Cd3ZnSSe3 (P3m1), As substituting for Se (site 2 of 3), 1 in 12 by DFT-HSE06 (remark: doubtful: a missing or small moment may come from starting with too little spin, or none) => theoretical largest spacing between adjacent energy levels near the Fermi level 1.071 eV, net spin magnetization integrated over the cell 0.000 μ_B, maximum atom-resolved spin moment 0.000 μ_B
MgO2Zn (P-4m2, no. 115), neutral Mg-on-Zn antisite, 32-atom cell by AM05 => theoretical largest spacing between adjacent energy levels near the Fermi level 1.934 eV, theoretical electronic gap between occupied and empty levels 1.934 eV [measured: Mg0.5Zn0.5O (alloy): band gap 4.5 eV (film)]
cinnabar mercuric telluride, Co substitutional on Hg, 8.33% Co by DFT-HSE06 => theoretical largest spacing between adjacent energy levels near the Fermi level 1.212 eV, theoretical electronic gap between occupied and empty levels 1.212 eV, net spin magnetization integrated over the cell 3 μ_B, maximum atom-resolved spin moment 2.599 μ_B [measured: undoped HgTe (zincblende, F-43m): band gap 0.0 eV (298 K, zero-gap, direct)]
InN4Sc2Y (Cmmm, no. 65), neutral In-on-Sc antisite, 32-atom cell by DFT-r2SCAN => theoretical largest spacing between adjacent energy levels near the Fermi level 1.280 eV, theoretical electronic gap between occupied and empty levels 1.280 eV
Al2As3Ga5Sb4 (Imm2, no. 44) by DFT-HSE06 => theoretical largest spacing between adjacent energy levels near the Fermi level 0.690 eV, theoretical electronic gap between occupied and empty levels 0.690 eV
copper metasilicate (Pmma, no. 51), As substitutional on Cu, 1 in 6 by DD-r²SCANH (remark: not the ground state; doubtful) => theoretical largest spacing between adjacent energy levels near the Fermi level 1.555 eV [measured: undoped CuSiO3 (dehydrated dioptase, R-3): band gap 3.52 eV (powder, 300 K, UV-VIS reflectance)]
Cd5MgTe6 (P2, no. 3) by DD-RSH-CAM => theoretical largest spacing between adjacent energy levels near the Fermi level 2.055 eV, theoretical electronic gap between occupied and empty levels 2.055 eV
scheelite zirconium germanate, Li substitutional on Zr, 1 in 8 by DFT-HSE06 => theoretical largest spacing between adjacent energy levels near the Fermi level 4.594 eV, theoretical electronic gap between occupied and empty levels 0.114 eV, net spin magnetization integrated over the cell 3 μ_B, maximum atom-resolved spin moment 0.446 μ_B